compound	space group	case	method	remark	result	expt.
orthorhombic BeHf$_{3}$Si$_{2}$Te	No. 63	-	r²SCAN+rVV10	-	magnetic moment 0.00 Bohr magnetons per atom	-
tetragonal Lu$_{2}$LiI$_{3}$	No. 139	-	r²SCAN	-	calculated min. direct gap 0.46 eV	-
trigonal BiCaLi$_{7}$	No. 156	-	r²SCAN+rVV10	-	bulk modulus B$_{0}$ 18 GPa	-
HgBe3Te4	I-42m	(111) surface	r²SCAN	may be polar	surface energy σ 0.50 J m-2	-
tetragonal Sc$_{2}$CsOTe$_{2}$	No. 123	-	r²SCAN	-	volume 27.9 Å^3/atom	-
monoclinic Al$_{2}$GaZnSiN$_{5}$	No. 4	-	HSE	-	calculated energy band gap 4.86 eV	-
tetragonal Ir$_{4}$K$_{3}$P$_{4}$	No. 139	-	r²SCAN+rVV10	-	calculated energy band gap 0.00 eV	-
tetragonal Ga$_{4}$MgCaTe$_{8}$	No. 81	-	r²SCAN	-	shear elastic modulus 10 GPa; E 27 GPa	-
rhombohedral Zn$_{9}$Ge$_{8}$Ta$_{2}$O$_{30}$	No. 146	-	r²SCAN	-	volume 10.1 Å^3/atom	-
rhombohedral TiHf$_{2}$KN$_{4}$	No. 160	-	r²SCAN	-	volume 12.6 Å^3/atom	-
InAlO3	R3c	interstitial H	r²SCAN, against HSE06's band edges	-	formation energy of H_i⁺ at the VBM relative to H$_{2}$ gas -1.47 eV	-
Ge17Se2	P-3m1	-	r²SCAN+rVV10	-	volumetric mass density 5.29 g/cm³; decomposition energy ΔE$_{d}$ (compound minus competing phases) 26 meV per atom; cohesive energy (E$_{coh}$) 3.94 eV per atom	-
(51$\bar{1}$) monoclinic Ga$_{9}$Ge$_{2}$BiAs$_{6}$ surface	No. 5	-	r²SCAN	-	surface energy σ 0.65 J m-2	-
(10$\bar{1}$0) wurtzite silicon carbide surface	-	-	r²SCAN+rVV10	-	electron affinity (semilocal DFT) 3.25 eV; depth of the valence band maximum below the vacuum level in semilocal DFT 5.85 eV	SiC (4H, P63mc): electron affinity 3.7 eV (approximate); SiC (cubic, F-43m): ionisation energy 7 eV (photoemission threshold)
rhombohedral Ir$_{9}$LaCs$_{10}$O$_{30}$	No. 166	-	r²SCAN	-	maximum local magnetic moment 0.92 μB; μ$_{0M}$ 0.00 T; energetic preference for ferromagnetism over the lowest-lying alternative ordering -56 meV per magnetic atom	-
tetragonal sodium metaphosphate	No. 88	-	HSE	-	calculated energy band gap 7.29 eV	-
(100) triclinic VAl$_{3}$O$_{6}$ surface	No. 2	-	r²SCAN+U	-	surface energy σ 1.72 J m-2	-
NaSn2O3(OH)3	Cm	(010) surface	r²SCAN+rVV10	-	surface energy σ 1.76 J m-2	-
rhombohedral AlLaF$_{6}$	No. 148	-	HSE	with a line 65% as strong at 452 cm⁻¹	position of the strongest Raman peak above 50 cm⁻¹ (HSE06) 172 cm-1	-
rhombohedral calcium cyanamide	No. 166	-	G0W0@r²SCAN, before the exciton	-	calculated E$_{g}$ (G0W0, no excitonic correction) 5.97 eV	-
monoclinic SnPbKRbBr$_{2}$Cl$_{4}$	No. 11	-	G0W0 with spin-orbit coupling	-	calculated energy band gap 4.01 eV	-
(101) tetragonal AlRbTe$_{2}$ surface	No. 122	-	r²SCAN+rVV10	-	surface energy σ 0.39 J m-2	-
Ni9Ge4B2	I-42m	-	r²SCAN	-	ΔE$_{f}$ -0.28 eV per atom	-
Y2Zr4O11	Cm	-	r²SCAN	-	volumetric mass density 5.75 g/cm³; decomposition energy ΔE$_{d}$ (compound minus competing phases) -9 meV per atom; cohesive energy (E$_{coh}$) 7.47 eV per atom	Zr0.8Y0.4O2.2 (alloy, cubic, Fm-3m): density 5.75 g/cm³ (single crystal, 298 K)
monoclinic Al$_{3}$SbTe$_{3}$	No. 4	-	r²SCAN+rVV10	-	volumetric mass density 4.46 g/cm³; decomposition energy ΔE$_{d}$ (compound minus competing phases) 24 meV per atom; cohesive energy (E$_{coh}$) 3.48 eV per atom	-
monoclinic Pd$_{4}$LaBaGeSi$_{3}$	No. 11	-	GGA-PBEsol	-	volume 19.2 Å^3/atom	-
monoclinic Pd$_{5}$B$_{2}$	No. 15	-	r²SCAN	-	volume 12.4 Å^3/atom	volume 12.26 Å³/atom (diffraction)
rhombohedral Al$_{20}$Mg$_{2}$Na$_{4}$O$_{33}$F$_{2}$	No. 166	-	r²SCAN	-	volume 10.8 Å^3/atom	-
(001) orthorhombic Hf$_{3}$CaN$_{4}$ surface	No. 47	-	r²SCAN+rVV10	-	surface energy σ 1.56 J m-2	-
cubic Rh$_{7}$Mg$_{4}$Ge$_{6}$	No. 229	-	r²SCAN	-	ΔE$_{f}$ -0.59 eV per atom	-
trigonal W$_{2}$HgSe$_{2}$S$_{2}$	No. 164	-	r²SCAN	-	magnetic moment 0.00 Bohr magnetons per atom	-
BiAsO4	P21/c	-	an optimally tuned hybrid (PBE-based, with a spin-orbit correction)	-	calculated band gap indirectness (E$_{dir}$ − E$_{g}$) from the optimally tuned hybrid 0.11 eV	-